Simulation summary

Crystal; Space group; System; Method; Remark; Result; expt.
ReMoS2Se2; P3m1, trigonal; -; r2SCAN+rVV10; -; volume per atom 19.1 Å³ per atom; -
FeCrCN; P3m1, trigonal; -; PBE; -; net magnetic moment μ 0.61 μ_B/atom; -
Ru3Ag; Pm-3m, cubic; in the Ru3Rh lattice; PET-OMat-S (machine-learned potential); -; minimum optical phonon frequency ω_min at the Γ point (imaginary modes negative) 109.9 cm^-1; -
ordered AlAs0.5Sb0.5; P-4m2, tetragonal; -; RPBE+D3; -; volume per atom 26.4 Å³ per atom; -
ordered Sn0.5Ge0.5; Imm2, orthorhombic; -; PBE; -; largest Sn–ligand distance in the first coordination shell 2.866 angstrom; -
CdF2; P42/mnm, tetragonal; -; PBEsol+D3(BJ); -; volume per atom 15.2 Å³ per atom; CdF2 (Fm-3m): volume 13.03 Å³/atom (diffraction)
CdPbF4; P4/mmm, tetragonal; ε_[110] = +3%, uniaxial; SevenNet-l3i5 (machine-learned potential); -; volume per atom 16.0 Å³ per atom; -
IrPtCoAl3; P4mm; +0.8% uniaxial strain along [100]; PBEsol; -; "c-axis lattice parameter 9.462 angstrom; calculated density 11.17 g/cm3; average distance from each atom to its closest neighbor 2.540 angstrom; min. Ir–1NN distance 2.584 angstrom; largest Ir–ligand distance in the first coordination shell 3.014 angstrom; avg. transverse strain εT -0.307 %"; -
AlBAs2; P-6m2; -; PBE+D4; -; volume per atom 21.3 Å³ per atom; -
ordered Sn0.375Si0.625; P-43m, cubic; -; r2SCAN; without LO-TO splitting; highest phonon wavenumber at q = 0 (without LO–TO splitting) 428 cm^-1; -
NbHf2Sc; Pmm2, orthorhombic; (001)-plane biaxial strain: +1.5%, cell clamped out of plane; PBE; -; "DOS within ~0.2 eV of EF 0.959 states/eV per atom; Fermi-surface average of vF 2.824 10⁵ m/s; energy relative to the unstrained structure 6.591 meV per atom; direction-averaged in-plane stress σip (positive for tension) 3.461 GPa"; -
Rb2TaNbO6; Pm; -; PBEsol; -; "calculated density 6.775 g/cm3; average distance from each atom to its closest neighbor 2.102 angstrom; lattice parameter along the a axis 4.064 angstrom; length of lattice vector b 4.007 angstrom; c-axis lattice parameter 8.138 angstrom; interaxial angle β in the conventional cell 90.13 deg"; -
In5P3As2; Cm; -; PBE0@PBE; -; calculated lowest direct bandgap 1.380 eV; In5P3As2 (alloy, F-43m): band gap 0.93 eV (film, 4 K, photoluminescence)
NbTi5N6; C2/m, monoclinic; -; PBEsol; -; calculated bandgap energy 0.00 eV; -
Hf2ScKO6; Amm2, orthorhombic; under an applied pressure of 5 GPa; PBEsol; doubtful; me* 1.78 m0; -
CrAgSSe; R3m, rhombohedral; ε_[0001] = +0.5%, uniaxial; PBEsol; -; net magnetic moment μ 0.75 μ_B/atom; -
Ni6CoMn; P4/mmm, tetragonal; -; LDA; -; "DOS within ~0.2 eV of EF 1.313 states/eV per atom; DOS spin polarization near EF -57.34 %; maximum spin magnetic moment on a single atom 3.120 Bohr magnetons"; -
SnNiRhMn; F-43m, cubic; -; PBE; -; calculated bandgap energy 0.00 eV; -
Cu2GaInO4; P-3m1; -; PBEsol0; -; calculated lowest direct bandgap 3.687 eV; -
ordered Mg0.5Zn0.5Se; P3m1, trigonal; -; PBEsol; -; "lattice parameter along the a axis 4.086 angstrom; c-axis lattice parameter 6.711 angstrom; calculated density 4.238 g/cm3; average distance from each atom to its closest neighbor 2.475 angstrom"; -
Zn2SnMgO4; P-42m, tetragonal; ε_[001] = -0.8%, uniaxial; PBE; doubtful; directional harmonic mean hole mass ⟨1/mh*⟩⁻¹ 1.694 m0; -
Na4CuPdF8; P-1; +1.6% biaxial strain in the (100) plane, other dimensions held; r2SCAN; -; maximum spin magnetic moment on a single atom 0.763 Bohr magnetons; -
SnC3O8; C2/m, monoclinic; -; PBE; -; volume per atom 11.4 Å³ per atom; -
ZnMnOS; P3m1, trigonal; -; PBE+U; -; net magnetic moment μ 1.25 μ_B/atom; -